First-principles data

* MoSi2-type OsAl₂, +1.6% biaxial strain parallel to (001): GGA-PBEsol lowest zone-center optical phonon frequency (negative if imaginary) 235.7 cm⁻¹
* YAl4GaN6 (P3m1): DFT-LDA (remark: doubtful) electron effective mass m* 0.37 m_0
* Pb3Hf3N8 (Imm2), on the lattice of Zr3Hf3N8: GGA-PBE compression modulus 218 GPa
* intermetallic Ca₂GdCo₆Zn₉ (P6/mmm): PBE+U magnetic moment per atom 0.3 μB/atom
* YAuOTe (P3m1): LAK (remark: doubtful: it includes the strain energy of another functional's geometry) heat of formation -1.5 eV atom⁻¹
* HfPtSi (F-43m): optB88-vdW directionally averaged hole effective mass (harmonic mean) 0.413 m_0, Voigt–Reuss–Hill shear modulus 62.85 GPa, isotropic Young's modulus in the Voigt–Reuss–Hill (VRH) scheme 167.0 GPa, elastic stiffness constant C11 223.2 GPa, elastic stiffness constant C12 131.4 GPa
* indium gallium aluminum arsenide InGa₂Al₃As₆ (P31m): r²SCAN calculated minimum direct band gap 1.271 eV
* Sr2HfSnO6 (P4/m), -1% biaxial strain in the (001) plane: MACE-MPA-0+D3(BJ) (machine-learned potential) atomic volume 13 A^3/atom
* TaWCN (P3m1): r2SCAN+rVV10 Fermi-level density of states 0.176 states/eV per atom
* Ge₃Si₅ (Amm2), under biaxial strain of +4.5% in the (001) plane, other dimensions fixed: GGA-PBEsol lowest zone-center optical phonon frequency (negative if imaginary) 78.77 cm⁻¹
* sodium tin oxide Na₄SnO₄ (P1̄), [001] axis strained uniaxially by -1.5%: GGA-PBEsol maximum first-shell Na–neighbour separation r_max 2.608 angstrom, mean transverse normal strain 0.470 %
* fcc Ti: GGA-PBEsol near-Fermi-level density of states (DOS, window half-width ≈ 0.2 eV) 1.647 states/eV per atom, mean Fermi speed 3.562 10⁵ m/s, Voigt–Reuss–Hill shear modulus 37.15 GPa, isotropic Young's modulus in the Voigt–Reuss–Hill (VRH) scheme 100.8 GPa, elastic stiffness constant C11 141.9 GPa, elastic stiffness constant C12 104.2 GPa; vs experiment: Ti (P63/mmc): shear modulus = 44.8 GPa (99.0% Ti); Ti (hcp, P63/mmc): Young's modulus = 120 GPa
* magnesium zinc oxide Mg₂Zn₃O₅ (I4̄m2), under an applied pressure of 12 GPa: rigid-ion Morse (force field) atomic volume 11 A^3/atom
* W2Se3S (Cm), -1.5% biaxial strain in the (100) plane: PET-OMat-S+D3(BJ) (machine-learned potential) atomic volume 19 A^3/atom
* tantalum vanadium molybdenum carbide Ta₂VMoC₂ (P3m1): SCAN near-Fermi-level density of states (DOS, window half-width ≈ 0.2 eV) 0.417 states/eV per atom
* Hf₂SSe₂Te (P3m1), under an applied pressure of 2 GPa: PBE+D3(BJ) calculated energy band gap 0.0 eV
* zirconium vanadium lead oxide ZrV₆Pb₂O₁₈ (P1): r²SCAN largest on-site spin moment 0.970 Bohr magnetons
* ferroelectric LiNbO3 (R3c), at 6 GPa: HSE06@PBE calculated energy band gap 5.5 eV; vs experiment: LiNbO3 (R3c) at ambient pressure: band gap = 4.0 eV (approximate)
* YAu2Si2 (I4/mmm): vdW-DF2 near-Fermi-level density of states (DOS, window half-width ≈ 0.2 eV) 0.243 states/eV per atom
* Nb2C (P-3m1), +2.25% shear strain between [11-20] and [0001]: GGA-PBE near-Fermi-level density of states (DOS, window half-width ≈ 0.2 eV) 0.451 states/eV per atom, strain-induced change in total energy 1.041 meV per atom, shear component of the stress tensor 1.023 GPa
* rubidium manganese telluride RbMnTe₂ (I4̄m2): GGA-PBEsol near-Fermi-level density of states (DOS, window half-width ≈ 0.2 eV) 0.405 states/eV per atom, mean Fermi speed 3.936 10⁵ m/s, spin polarization P close to the Fermi level 99.95 %, largest on-site spin moment 3.753 Bohr magnetons
* silver lead oxide Ag₂PbO₂ (C2/c), +1.5% biaxial strain parallel to (001): GGA-PBE strain-induced change in total energy 0.806 meV per atom, mean in-plane stress σ_∥ (positive = tensile) 0.597 GPa
* γ-Mg₂SiO₄, [001] axis strained uniaxially by -1%: PET-OMAD-S+D3(BJ) (machine-learned potential) atomic volume 9 A^3/atom; vs experiment: unstrained Mg2SiO4 (Fd-3m): volume = 9.36 Å³/atom (diffraction)
* B1 GaN: r2SCAN+D3(BJ) (remark: doubtful: it includes the strain energy of another functional's geometry) heat of formation -0.3 eV atom⁻¹; vs experiment: GaN (P63mc): formation enthalpy = -130 kJ/mol (a quantity whose measured values have been debated)